First-principles data

monoclinic B12 H10 O24 Zn1 (P21/c) by vdW-DF3-opt2 → mean atomic volume 8.8 A^3/atom [lab value: volume 8.94 Å³/atom (296 K, diffraction)]